{"formula": "KNbI3", "sg": "C2/m", "xc": "r2SCAN+rVV10", "computed Eg [eV]": 1.37}
{"formula": "BaSe", "sg": "P63/mmc", "xc": "r2SCAN+rVV10", "theoretical density [g/cc]": 5.04, "crystal binding energy relative to isolated atoms [eV/atom]": 4.79, "measured": "BaSe (Fm-3m): cohesive energy = 800 kJ/mol, or 4.15 eV per atom (heats of formation); BaSe (cubic, Fm-3m): density = 5.02 g/cm³ (298 K)"}
{"formula": "SrCo3B2", "sg": "No. 191", "xc": "DFT (r2SCAN)", "mean atomic volume [A^3/atom]": 11.1}
{"formula": "FeNi3Si2", "sg": "No. 164", "xc": "DFT (r2SCAN)", "max. atomic moment [μ_B]": 2.28, "Js [T]": 0.00, "magnitude of the spin polarisation P at the Fermi energy [%]": 0.0, "energetic preference for ferromagnetism over the lowest-lying alternative ordering [meV per magnetic atom]": -62}
{"formula": "MoPt3", "sg": "P63/mmc", "xc": "DFT (PBE)", "formation enthalpy [eV/atom]": -0.24}
{"formula": "Fe2GaB2", "sg": "No. 65", "xc": "DFT (r2SCAN)", "theoretical density [g/cc]": 7.38, "decomposition energy (negative if stable) [meV per atom]": 74, "crystal binding energy relative to isolated atoms [eV/atom]": 5.05, "density of states at the Fermi level [per eV per atom]": 0.16}
{"formula": "Mn2O3", "sg": "P21/c", "xc": "DFT (r2SCAN)", "max. atomic moment [μ_B]": 3.20, "Js [T]": 0.00, "energetic preference for ferromagnetism over the lowest-lying alternative ordering [meV per magnetic atom]": -27.9, "measured": "Mn2O3 (Pbca): ordered moment = 4.2 μB (for Mn, 2 K, neutron powder diffraction)"}
{"formula": "Na2LiAlF6", "sg": "P21/c", "xc": "DFT (r2SCAN)", "theoretical density [g/cc]": 3.12, "decomposition energy (negative if stable) [meV per atom]": 0, "crystal binding energy relative to isolated atoms [eV/atom]": 4.70}
{"formula": "CaSc3SbTe4", "sg": "P21/m", "xc": "hybrid DFT (HSE06)", "computed Eg [eV]": 0.38}
{"formula": "Li4BaTe3", "sg": "P4/mmm", "xc": "DFT (r2SCAN)", "remark": "without LO-TO splitting", "highest phonon wavenumber at q = 0 (without LO–TO splitting) [1/cm]": 387}
{"formula": "ordered VI0.5Br2.5", "sg": "No. 8", "xc": "r2SCAN+U", "formation enthalpy [eV/atom]": -0.97}
{"formula": "Pb2MgTeO6", "sg": "R3", "xc": "DFT (r2SCAN)", "magnetic moment [μ_B/atom]": 0.00}
{"formula": "tetragonal spinel FeCr2O4", "xc": "DFT (r2SCAN)", "mean atomic volume [A^3/atom]": 10.4, "measured": "FeCr2O4 (Fd-3m): volume = 10.50 Å³/atom (diffraction)"}
{"formula": "BaFe2O4", "sg": "No. 7", "xc": "r2SCAN+U", "magnetic moment [μ_B/atom]": 0.00}
{"formula": "MgCrSi2", "sg": "P4/mmm", "xc": "DFT (r2SCAN)", "mean atomic volume [A^3/atom]": 15.3}
{"formula": "β-Li3PO4", "xc": "AFQMC on cohesion (with the RPA's size correction)", "auxiliary-field QMC cohesive energy E_coh [eV/atom]": 5.05, "correlation share of E_coh [%]": 33}